[PET-OMAD-S (machine-learned potential)] Cu2In2SSe3 (space group C2): VRH shear modulus G = 20.72 GPa, Young's modulus (Voigt–Reuss–Hill average) = 56.00 GPa
[WC] TaWTe4, sheet, +3% biaxial strain in its plane: computed Eg = 0.0 eV
[DFT-PBEsol] ilmenite-type MnGeO3 (space group R-3): ΔHf = -1.6 eV/atom
[DFT-PBEsol] Cd3GaN (space group Pm-3m): K0 = 74 GPa
[DFT-PBEsol] CuZr (space group Cm), (001) plane strained biaxially by -1%: mean atomic volume = 17 Å³ per atom
[DFT-PBE] Ba2ZrSnO6 (space group P4/mmm): K0 = 143 GPa
[AM05] CoMo (space group Pm-3m), in the WMo lattice: magnetic moment = 1.1 Bohr magnetons per atom
[DFT-PBE] ordered AlP0.2As0.8 (space group R3m), (0001) in-plane biaxial strain of +3%, no out-of-plane cell relaxation: E(ε) − E(0) = 20.89 meV/atom, mean biaxial stress (tension positive) = 4.588 GPa
[BLYP] BaMgMoWO8 (space group I-4): ΔHf = -2.6 eV/atom
[DFT-PBEsol] Ba2YNbO6 (space group Fm-3m), +1.5% biaxial strain in the (110) plane, other dimensions held: E(ε) − E(0) = 7.162 meV/atom, mean biaxial stress (tension positive) = 4.926 GPa
[DFT-PBEsol] ordered Mg0.5Zn0.5Te (space group R3m): lattice parameter a = 4.404 Å, unit-cell edge length c = 21.82 Å, ρ = 4.689 g cm⁻³, avg. NN distance rNN = 2.670 Å, shortest Mg nearest-neighbour distance = 2.741 Å, maximum first-shell bond length around magnesium = 2.790 Å
[DFT-PBE] rock-salt indium nitride (space group Fm-3m) (remark: without LO-TO splitting): maximum zone-center phonon frequency (no LO-TO splitting) = 251 cm^-1 [experiment: InN (F-43m): highest zone-centre phonon 457 cm⁻¹ (film, Raman scattering)]
[r2SCAN+D4] SbGaNP (space group Pm), uniaxial strain ∥ [001]: +1.5%, transverse dimensions constant: near-Fermi-level density of states (DOS, window half-width ≈ 0.2 eV) = 0.093 states/eV per atom
[DFT-PBE] In4GaAl2P7 (space group R3m), at 1 gigapascals: mean atomic volume = 24 Å³ per atom
[PW91] PbBrI, sheet (remark: doubtful): electron affinity χ = 3.7 eV
[DFT (LDA)] arsenic selenide (As2Se3), sheet, +2.4% in-plane biaxial strain: electron affinity χ = 3.7 eV
[DFT-PBEsol] Hg3Zn2SeTe4 (space group R3m), (0001) plane strained biaxially by -1%: lattice parameter a = 4.375 Å, unit-cell edge length c = 54.81 Å, ρ = 7.247 g cm⁻³, avg. NN distance rNN = 2.666 Å, shortest Te nearest-neighbour distance = 2.616 Å, maximum first-shell bond length around tellurium = 2.782 Å
[DFT-PBE] In3ScO6 (space group R3), (0001) in-plane biaxial strain of -3%, no out-of-plane cell relaxation: mean biaxial stress (tension positive) = -13.89 GPa
[DFT-PBE] MnCo (space group R-3m): lattice parameter a = 2.452 Å, unit-cell edge length c = 12.12 Å, ρ = 8.989 g cm⁻³, avg. NN distance rNN = 2.452 Å, shortest Co nearest-neighbour distance = 2.452 Å, maximum first-shell bond length around cobalt = 2.466 Å
[DFT-PBEsol] TaNbC2 (space group R-3m): mean atomic volume = 11 Å³ per atom
[MACE-MPA-0 (machine-learned potential)] CoCu (space group I41/amd): VRH shear modulus G = 71.67 GPa, Young's modulus (Voigt–Reuss–Hill average) = 187.1 GPa, c11 = 209.9 GPa, c12 = 126.8 GPa, c13 = 138.3 GPa, c33 = 214.3 GPa
[DFT (LDA)] TiMo (space group Pm-3m): ΔHf = -0.1 eV/atom
[DFT-PBEsol] ordered Mg0.25Zn0.75O (space group Amm2), uniaxial strain ∥ [010]: -3.6%, transverse dimensions constant: E(ε) − E(0) = 10.83 meV/atom, uniaxial stress (+ tensile, − compressive) = -7.908 GPa
[DFT-PBE] Li2ScTa (space group Pmm2) (remark: doubtful: the average over energy may be far from the value at the Fermi level itself, and can even change the other way): near-Fermi-level density of states (DOS, window half-width ≈ 0.2 eV) = 0.740 states/eV per atom
[DFT-PBE] B8N7P (space group Cm), uniaxial strain ε = -0.8% along [100]: E(ε) − E(0) = 1.098 meV/atom, uniaxial stress (+ tensile, − compressive) = -6.298 GPa
[GFN1-xTB (tight binding)] Sn4GeSi7 (space group Pm), -1% biaxial strain in the (001) plane: mean atomic volume = 25 Å³ per atom
[DFT-r2SCAN] thorium monosilicide (ThSi) (space group Pm-3m): ΔHf = -0.4 eV/atom [experiment: ThSi (Pnma): formation enthalpy -30.6 kcal/mol (298 K)]
[DFT-PBE] TiNbCN (space group R3m), on the lattice of CrNbCN: near-Fermi-level density of states (DOS, window half-width ≈ 0.2 eV) = 0.354 states/eV per atom
[vdW-DF-C09] WSSe, sheet, εxx = +4%, other strain components zero, x ∥ shortest lattice vector: computed smallest direct gap = 1.566 eV
[GW (G0W0 from PBE)] tetragonal zirconium dioxide, (001) plane strained biaxially by -3.6%: computed smallest direct gap = 5.980 eV [experiment: ZrO2 (tetragonal, P42/nmc): smallest direct gap 5.87 eV (film, nanostructure, 5 nm layers in Al2O3 nanolaminate, Al2O3 absorption subtracted, optical transmission and reflection)]
[DFT-r2SCAN] Cs2AgSbBr6 double perovskite (space group Fm-3m), -1% biaxial strain in the (001) plane: ρ = 4.625 g cm⁻³, avg. NN distance rNN = 3.012 Å, shortest Ag nearest-neighbour distance = 2.772 Å, maximum first-shell bond length around silver = 2.856 Å, perpendicular strain ε⊥ along the (001) normal = 0.801 %
[DFT-PBE] In2Ga4As5Sb (space group P3m1): mean atomic volume = 27 Å³ per atom